{"formula": "trigonal MoSiC₂", "sg": "P3m1, no. 156", "case": "ε_[0001] = -1.5%, uniaxial", "xc": "LDA", "V/N [A^3/atom]": 11.2}
{"formula": "rhombohedral Zn₆Se₅Te", "sg": "R3, no. 146", "xc": "PET-OMAD-S (machine-learned potential)", "V/N [A^3/atom]": 23.3}
{"formula": "trigonal ordered In₀.₂₅Ga₀.₇₅Te₀.₂₅Se₀.₇₅", "sg": "P3m1, no. 156", "case": "+1.5% (0001) biaxial strain", "xc": "PBE+D3(BJ)", "V/N [A^3/atom]": 27.6}
{"formula": "rhombohedral ordered PbZr₀.₅Ti₀.₅O₃", "sg": "R3m, no. 160", "xc": "GGA-PBEsol", "V/N [A^3/atom]": 13.3}
{"formula": "zinc blende Si₀.₅Ge₀.₅", "sg": "F4̄3m, no. 216", "xc": "GGA-PBE", "V/N [A^3/atom]": 21.9}
{"formula": "α-cristobalite SiO₂", "sg": "P4₁2₁2, no. 92", "expt.": "volume 14.11 Å³/atom (10 K, diffraction)", "xc": "BKS (force field)", "V/N [A^3/atom]": 13.2}
{"formula": "hexagonal WPCl", "sg": "P6̄m2, no. 187", "case": "at 1 GPa", "xc": "PBE+D3(BJ)", "V/N [A^3/atom]": 16.7}
{"formula": "TaTiRe2", "sg": "P2/m", "case": "-1% biaxial strain in the (001) plane", "xc": "GGA-PBEsol", "V/N [A^3/atom]": 15.3}
{"formula": "Ga", "sg": "Fmmm", "expt.": "Ga (Cmcm): volume 18.68 Å³/atom (257 K, diffraction)", "xc": "PBE+D3(BJ)", "V/N [A^3/atom]": 18.6}
{"formula": "tetragonal ordered GaAs₀.₅Sb₀.₅", "sg": "P4̄m2, no. 115", "case": "at 3 GPa", "xc": "GGA-PBE", "V/N [A^3/atom]": 20.8}
{"formula": "hexagonal zirconium cobalt boride (Zr₅Co₃B)", "sg": "P6₃/mcm, no. 193", "xc": "GGA-PBE", "V/N [A^3/atom]": 16.6}
{"formula": "tetragonal gallium aluminum phosphide (Ga₂AlP₃)", "sg": "I4̄m2, no. 119", "case": "+0.75% (001) biaxial strain", "xc": "GGA-PBE", "V/N [A^3/atom]": 21.3}
{"formula": "orthorhombic zirconium molybdenum iridium silicide (ZrMoIr₂Si₂)", "sg": "Pmc2₁, no. 26", "xc": "CHGNet 0.3.0 (machine-learned potential)", "V/N [A^3/atom]": 15.3}
{"formula": "tetragonal barium tin vanadium oxide (Ba₂SnVO₆)", "sg": "P4/mmm, no. 123", "xc": "GGA-PBE", "V/N [A^3/atom]": 13.5}
{"formula": "Ge2SbGaTe5", "sg": "P3m1", "case": "-1.5% biaxial strain in the (0001) plane", "xc": "rev-vdW-DF2", "V/N [A^3/atom]": 27.9}
{"formula": "orthorhombic ordered Cu₃Al₀.₅Ga₀.₅", "sg": "Pmm2, no. 25", "xc": "GGA-PBEsol", "V/N [A^3/atom]": 12.0}